Computed values

Cs3RbO2 in P-4m2 was studied in SCAN+rVV10, where its mean electron effective mass equals 0.36 m_e. C2H8ClNOSi in P-1 was studied in r²SCAN+D3(BJ), where its calculated band gap equals 5.58 eV. Within PBEsol+DMFT, PbNiC2O6 in R-3m is found to have a largest lasting moment of a d shell in the paramagnet of 1.860 μB and a largest instantaneous moment of a d shell of 1.897 μB. Measurements on Cs3AuGe4 (Pmmn) find a volume of 35.69 Å³/atom (diffraction). Cs3AuGe4 in Pmmn was studied in r2SCAN meta-GGA, where its volume equals 36.7 Å³/atom. Within r2SCAN meta-GGA, Cu4GeSb3 in Pm-3m (remark: doubtful) is found to have a density of states within about 0.2 eV of the Fermi level of 0.440 states/eV per atom. Pt2Ge3Se5 in R-3m (at 6 GPa) was studied in HSE06 hybrid DFT (remark: doubtful), where its density of states within about 0.2 eV of the Fermi level equals 0.331 states/eV per atom. Within PET-OMat-S (machine-learned potential), Y3CoO in P4/mbm is found to have a lowest optical phonon at the zone centre (negative if imaginary) of 87.04 cm⁻¹. Within PET-MAD-S 1.6 (machine-learned potential), SrLa2Cu3Ag3 in P-62m (+0.8% [11-20] uniaxial strain) is found to have a volume of 23.1 Å³/atom. Cr2Fe in Fmmm was studied in PBEsol+DMFT, where its largest lasting moment of a d shell in the paramagnet equals 1.269 μB, its largest instantaneous moment of a d shell equals 2.091 μB and its mass enhancement of the quasiparticles equals 2.632. Pb2SnCd2Se5 in I4mm was studied in PET-OMat-S (machine-learned potential) (remark: without LO-TO splitting), where its highest zone-center phonon frequency equals 170 cm-1. AlB4P3As2 in R3m was studied in GFN1-xTB (tight binding), where its mean electron effective mass equals 0.44 m_e. Pt3Si in C2/m (-2% biaxial strain in the (100) plane) was studied in r2SCAN meta-GGA, where its volume equals 14.7 Å³/atom. In the lab, PbTiO3 (I4/m) shows a = 12.385, c = 3.82 Å (293 K, synchrotron powder diffraction). In the lab, PbTiO3 (P4mm) shows a density of 7.94 g/cm³. pre-perovskite PbTiO3 in I4/m was studied in r2SCAN meta-GGA, where its lattice constant a equals 12.47 Å, its lattice constant c equals 3.790 Å, its density equals 6.833 g/cm³ and its mean distance to the nearest neighbour equals 1.918 Å. Cu2MnSiSSe3 in Cm was studied in PET-OMat-S (machine-learned potential), where its shear modulus (Hill average) equals 26.46 GPa, its Young's modulus (Hill average) equals 70.03 GPa, its Poisson's ratio (Hill average) equals 0.323, its longitudinal speed of sound in a polycrystal equals 4.638 km/s, its transverse speed of sound in a polycrystal equals 2.369 km/s and its elastic Debye temperature equals 286.0 K. As measured, unstrained CuInSe2 (I-42d) has a volume of 24.24 Å³/atom (diffraction). Within HSE06 hybrid DFT, CuInSe2 in R-3m ((0001) plane strained biaxially by +1.5%) is found to have a volume of 20.8 Å³/atom. Within r2SCAN meta-GGA, CsBrF6 in R-3m is found to have a shear modulus (Hill average) of 5.92 GPa, a Young's modulus (Hill average) of 15.56 GPa, an elastic constant C11 of 23.95 GPa, an elastic constant C12 of 8.64 GPa and an elastic constant C13 of 9.67 GPa. Within DFT (PBEsol), Co2Ni3Al3 in Amm2 is found to have a lattice constant a of 3.732 Å, a lattice constant b of 7.389 Å, a lattice constant c of 6.512 Å, a density of 6.934 g/cm³, a mean distance to the nearest neighbour of 2.417 Å and a shortest distance from Ni to its first shell of neighbours of 2.380 Å. Within PBEsol+DMFT, V2SSe3 in Pmn2_1 ((001) plane strained biaxially by -1.5%) is found to have a calculated band gap of 0.00 eV. Co2Ni2CuRu2 in Pm was studied in r²SCAN+rVV10, where its density of states within about 0.4 eV of the Fermi level equals 1.056 states/eV per atom, its spin polarisation near the Fermi level equals -27.59 % and its largest spin moment on one atom equals 2.027 μB. Al2Se5 in C2/m (at 3 GPa) was studied in r²SCAN+rVV10, where its volume equals 22.6 Å³/atom. β-SnSe ((001) plane strained biaxially by +3%) was studied in r²SCAN+rVV10, where its energy relative to the unstrained cell equals 9.112 meV/atom and its mean in-plane stress, positive in tension equals 1.722 GPa. C6H28N6S6Pb2 in P-1 was studied in DFT-LDA, where its volume equals 10.2 Å³/atom. Within HSE06 hybrid DFT, Cu4Zn2SiGeSe4Te4 in Amm2 is found to have a calculated band gap of 0.45 eV. Al5As3Se3 in Pmm2 (at 1.5 GPa) was studied in SevenNet-0 (machine-learned potential), where its volume equals 23.9 Å³/atom. Within mBEEF, RbCd4P2As in R-3m (remark: doubtful: the gap is so narrow that the bands may be inverted) is found to have a mean electron effective mass of 0.03 m_e. Within r2SCAN meta-GGA, Zr4Au4AlGa3 in P-43m (+3% uniaxial strain along [001]) is found to have a volume of 20.7 Å³/atom. TeS2 in P6_3/mmc was studied in DFT-LDA, where its calculated band gap equals 0.51 eV. Al5SiTe4 in I4/m was studied in HSE06 hybrid DFT, where its volume equals 23.0 Å³/atom. C6H7N3O3 in P2_1/c ((001) plane strained biaxially by +0.8%) was studied in N12 (remark: doubtful), where its hole mass (harmonic mean over directions) equals 5.629 m_e. Within DFT (PBEsol), AuCrTe2 in Cm (remark: not the ground state) is found to have a net magnetic moment of 0.00 μB/atom. Co3GeSi in Cmcm (spin-polarized, FM) was studied in DFT-LDA (remark: doubtful: it includes the strain energy of another functional's geometry), where its formation energy equals -0.31 eV/atom. Within MACE-MPA-0 (machine-learned potential), Zr4Mo7Ge6 in Im-3m is found to have a lowest optical phonon at the zone centre (negative if imaginary) of 22.59 cm⁻¹.